DFT results

Calculations on YCrO3 (space group R-3c) with LDA (remark: not the ground state) yield an average volume per atom of 10.4 Å³ per atom.

With PBEsol, we obtain for Cd2SbBr (space group P3m1) an average volume per atom of 34.1 Å³ per atom.

With PBEsol, we obtain for ordered Zr0.5Ti0.5N (space group R-3m) an average volume per atom of 10.6 Å³ per atom.

With MACE-MPA-0 (machine-learned potential), we obtain for Mn2Fe3 (space group Fmmm) (biaxial ε_∥ = -1.2%, (001) plane) an average volume per atom of 10.9 Å³ per atom.

As measured, ThO2 (Fm-3m) has a volume of 14.63 Å³/atom (diffraction). With PBEsol, we obtain for cotunnite-type ThO2 an average volume per atom of 13.4 Å³ per atom.

With WC, we obtain for zinc-blende SiGe (space group F-43m) (-1.5% biaxial strain in the (001) plane) an average volume per atom of 20.8 Å³ per atom.

With PET-OMat-S (machine-learned potential), we obtain for Zr2TaTiSi4 (space group Pm) (+2% strain applied along the [100] axis) an average volume per atom of 16.6 Å³ per atom.

Calculations on ordered Cd0.25Hg0.25Zn0.5S (space group P3m1) (biaxial ε_∥ = +1%, (0001) plane) with r2SCAN yield an average volume per atom of 22.8 Å³ per atom.

With PET-OMat-S (machine-learned potential), we obtain for Ni5Mg4Ga (space group P4/m) an average volume per atom of 13.7 Å³ per atom.

Measurements on K3Sb (P63/mmc) at ambient pressure find a volume of 42.02 Å³/atom (diffraction). Calculations on K3Sb (space group P6_3/mmc) (at 3 gigapascals) with r2SCAN yield an average volume per atom of 36.6 Å³ per atom.

With PET-OMat-S (machine-learned potential), we obtain for Ba2FeTaO6 (space group P4/mmm) (biaxial ε_∥ = -1%, (001) plane) (remark: not the ground state) an average volume per atom of 13.7 Å³ per atom.

Measurements on ZnS (P63mc) find a volume of 19.71 Å³/atom (8-layer polytype, diffraction). Calculations on 8H-ZnS (space group P63mc) (started as P63mc (form 1)) with PET-MAD-S 1.6 (machine-learned potential) yield an average volume per atom of 19.6 Å³ per atom.

In experiments on Ge2N2O (Cmc21), the volume is 13.68 Å³/atom (diffraction). Calculations on Ge2N2O (space group Cmc2_1) with PBE yield an average volume per atom of 14.4 Å³ per atom.

Experiment gives unstrained LaAlO3 (Pm-3m) a volume of 11.11 Å³/atom (diffraction). With MACE-MPA-0 (machine-learned potential), we obtain for cubic LaAlO3 (+1.5% strain applied along the [110] axis) an average volume per atom of 11.2 Å³ per atom.

With SevenNet-l3i5 (machine-learned potential), we obtain for LaTiTaO6 (space group P312) an average volume per atom of 13.8 Å³ per atom.

With rev-vdW-DF2, we obtain for ThCr2Si2-type SrPd2Sb2 an average volume per atom of 24.7 Å³ per atom.

Calculations on ZnGeO2 (space group Cmc2_1) (at 1.5 gigapascals) with rev-vdW-DF2 yield an average volume per atom of 11.7 Å³ per atom.

Calculations on Ag2CuSn (space group Pmm2) (biaxial ε_∥ = +3%, (010) plane) with PET-OMAD-S (machine-learned potential) yield an average volume per atom of 17.2 Å³ per atom.

As measured, unstrained TiO2 (P42/mnm) has a volume of 10.40 Å³/atom (diffraction). Calculations on rutile TiO2 (+4.5% strain applied along the [110] axis) with MACE-MPA-0 (machine-learned potential) yield an average volume per atom of 11.1 Å³ per atom.

Calculations on FeNiO3 (space group R-3) (biaxial ε_∥ = +1%, (10-10) plane) with PBE yield an average volume per atom of 9.3 Å³ per atom.

Calculations on Rh2CoPtAl4 (space group P4/mmm) with MACE-MPA-0 (machine-learned potential) yield an average volume per atom of 13.3 Å³ per atom.

Calculations on NaNiOF2 (space group P-1) with PBE+U yield an average volume per atom of 15.8 Å³ per atom.

In experiments on LiNbO3 (R3c), the volume is 10.62 Å³/atom (300 K, diffraction). With PBEsol, we obtain for LiNbO3 (space group C2/m) an average volume per atom of 12.0 Å³ per atom.

With PBE, we obtain for YSc2InN4 (space group I-4m2) (biaxial ε_∥ = +2%, (001) plane) an average volume per atom of 13.1 Å³ per atom.

Calculations on SrCaRu2O6 (space group Imm2) (+0.75% uniaxial strain along [100]) with SevenNet-l3i5 (machine-learned potential) yield an average volume per atom of 12.3 Å³ per atom.

With r2SCAN, we obtain for Cu2Ag5In3 (space group Pm) (at 1.5 gigapascals) an average volume per atom of 18.1 Å³ per atom.

Calculations on ordered W0.5Mo0.5SSe (space group P-6m2) with optB88-vdW yield an average volume per atom of 19.9 Å³ per atom.

Calculations on CoCuZnAl (space group P4mm) (at 8 gigapascals) with PBE yield an average volume per atom of 11.8 Å³ per atom.

With SevenNet-l3i5 (machine-learned potential), we obtain for Al2CS (space group R-3m) (-0.5% strain applied along the [1-100] axis) an average volume per atom of 12.6 Å³ per atom.

Experiment gives unstrained Ba2LaNbO6 (C2/m) a volume of 16.10 Å³/atom (diffraction). With vdW-DF-cx, we obtain for Ba2LaNbO6 (space group C2/m) (+3% strain applied along the [001] axis) an average volume per atom of 16.2 Å³ per atom.

In the lab, LaGaO3 (Pnma) shows a volume of 11.78 Å³/atom (diffraction). With PBEsol, we obtain for cubic perovskite LaGaO3 an average volume per atom of 11.6 Å³ per atom.

Experiment gives GeF2 (P212121) a volume of 16.73 Å³/atom (diffraction). Calculations on GeF2 (space group P2_12_12_1) with rev-vdW-DF2 yield an average volume per atom of 15.7 Å³ per atom.